Na2LiMoO3F3 [R3, #146] was studied in HSE06 hybrid DFT, where its atomic volume equals 12.5 Å³ per atom. Experiment gives unstrained Nb (Im-3m) a volume of 18.07 Å³/atom (diffraction). Within r2SCAN meta-GGA, Nb ((110) plane strained biaxially by +0.8%) is found to have an atomic volume of 18.1 Å³ per atom. Within PET-OMAD-S (machine-learned potential), K2TaNbO6 [Cm, #8] (under uniaxial strain of -1% in the [001] direction) is found to have an atomic volume of 12.7 Å³ per atom. Within HSE06 hybrid DFT, Y4PtGa3 [Imm2] (at 0.5 GPa) is found to have an atomic volume of 23.4 Å³ per atom. Within rVV10, C6H23N3NiO7Te [P-1] is found to have an atomic volume of 8.7 Å³ per atom. In the lab, VPO5 (Pnma) shows a volume of 11.87 Å³/atom (diffraction). VPO5 [P4/nmm] was studied in HSE06+D3, where its atomic volume equals 11.8 Å³ per atom. Within r2SCAN meta-GGA, Al3In2As2Sb3 [Cm, #8] is found to have an atomic volume of 28.9 Å³ per atom. LuFeGe2 [Cmcm, #63] ((001) plane strained biaxially by -4.5%) was studied in r2SCAN+rVV10, where its atomic volume equals 16.5 Å³ per atom. When unstrained PbZrO3 (Pbam) is measured, the volume is 14.27 Å³/atom (100 K, diffraction). Within HSE06 hybrid DFT, PbZrO3 [R-3, #148] (under uniaxial strain of +0.5% in the [0001] direction) (remark: doubtful: it relaxed to a cell whose proportions differ from the given one's by over 8%) is found to have an atomic volume of 19.1 Å³ per atom. Sn2SeSO10 [C2, #5] (under 6 GPa) was studied in r2SCAN meta-GGA, where its atomic volume equals 12.7 Å³ per atom. NbV2S5Se [P3m1, #156] was studied in r2SCAN+rVV10, where its atomic volume equals 18.6 Å³ per atom. W3MoSi2 [Fmm2] was studied in CHGNet 0.3.0 (machine-learned potential), where its atomic volume equals 14.7 Å³ per atom.